| compound | space group | case | functional | remark | result | expt. |
|---|---|---|---|---|---|---|
| Ga3AlO6 | Cm | N substituting for O (site 2 of 6), 1 in 18 | r2SCAN meta-GGA | - | total spin magnetic moment of the cell 1 μB; largest local spin magnetic moment μ_spin 0.610 μB | - |
| ordered GaTe0.5Se0.5 | P-6m2, no. 187 | Se(i)^{0}, 32-atom cell, from the pure elements | r2SCAN+D3(BJ) | doubtful | formation energy 0.86 eV | - |
| ReMoNbS6 | Cm, no. 8 | atomically thin sheet, 2 layers | GGA-PBE | doubtful | electron affinity 4.60 eV | - |
| Zr3Se2S4 | - | atomically thin sheet | HSE03 | - | IP 6.49 eV | - |
| rock-salt sodium bromide | Fm-3m, no. 225 | (110) surface plane, 4.2 Å film | GGA-PBEsol | - | mean nearest-neighbor separation 2.788 Å; geometric slab thickness excluding atomic radii 2.260 Å; separation of the closest pair of atoms 2.788 Å | - |
| FeMgF4 | Cmmm, no. 65 | - | GGA-PBEsol | - | V/N 11.4 Å³ per atom | - |
| cubic cesium lead trifluoride | - | - | PET-MAD-S 1.6 (machine-learned potential) | - | V/N 22.5 Å³ per atom | volume = 21.77 Å³/atom (diffraction) |
| ordered Zr0.5Ti0.5O2 | P21212, no. 18 | - | HSE03 | - | calculated lowest direct band-gap energy E_dir 3.963 eV | Zr0.5Ti0.5O2 (alloy, Pbcn): band gap = 3.65 eV (diffuse reflectance at room temperature) |
| Ga3Al3In2N2As6 | C2, no. 5 | - | PBEsol0 | doubtful: it includes the strain energy of another functional's geometry | mixing energy relative to InGa3NAs3 and InAl3NAs3 in the Pmm2 structure 6.283 meV/atom | - |
| half-Heusler yttrium platinum bismuthide | - | (110) surface plane, 4.8 Å film | r2SCAN meta-GGA | - | mean nearest-neighbor separation 2.712 Å; geometric slab thickness excluding atomic radii 2.783 Å; separation of the closest pair of atoms 2.631 Å | - |
| Zr2Si | I4/mcm | Hf substituting for Zr, 1 in 16 | DFT-LDA | doubtful: it includes the strain energy of another functional's geometry | ΔE_sub 0.11 eV | - |
| In2GaAl3Sb6 | Cm | Te substituting for Sb (site 3 of 6), 16.7% Te | r2SCAN meta-GGA | - | a-axis lattice constant 14.98 Å; b-axis length 4.470 Å; c lattice constant 12.75 Å; average distance from the impurity site to the 4 nearest atoms 2.863 Å; change in cell volume per atom 2.351 % | - |